DFT results

We ran BLYP+U on InScCu2O2Te2 in P4mm and found that its V/N is 20.1 A^3/atom. We ran PET-MAD-S 1.6 (machine-learned potential) on VNb7 in I4/mmm and found that its V/N is 17.7 A^3/atom. Experiment gives AlAgSe2 (I-42d) a volume of 23.83 Å³/atom (diffraction). We ran DFT-PBEsol on AlAgSe2 in P-4m2 and found that its V/N is 24.1 A^3/atom. We ran DFT-PBEsol on Al2AsSb in R3m (+3% uniaxial strain along [0001]) and found that its V/N is 26.4 A^3/atom. We ran DFT (r2SCAN) on Al2IrY in Cmcm and found that its V/N is 19.0 A^3/atom. We ran hybrid DFT (HSE06) on ZrMnPt in P4/nmm (remark: not the ground state) and found that its V/N is 18.2 A^3/atom. We ran rVV10 on Sn2Ge2S2TeSe in Pm and found that its V/N is 26.9 A^3/atom. We ran PET-OMat-S (machine-learned potential) on AlNiCo2 in P4/mmm and found that its V/N is 11.4 A^3/atom. We ran DFT (r2SCAN) on SnLiCo2 in Fm-3m and found that its V/N is 12.7 A^3/atom. We ran DFT-PBEsol on ZrNb5C6 in P4/mmm and found that its V/N is 11.3 A^3/atom. In the lab, Ag2S (P21/c) shows a volume of 18.95 Å³/atom (diffraction). When Ag2S in C2/m is calculated with r²SCAN+D3(BJ), the V/N is 19.1 A^3/atom. When ordered Sc0.25In0.25Ga0.5N in R-3m is calculated with DFT (r2SCAN), the V/N is 10.7 A^3/atom.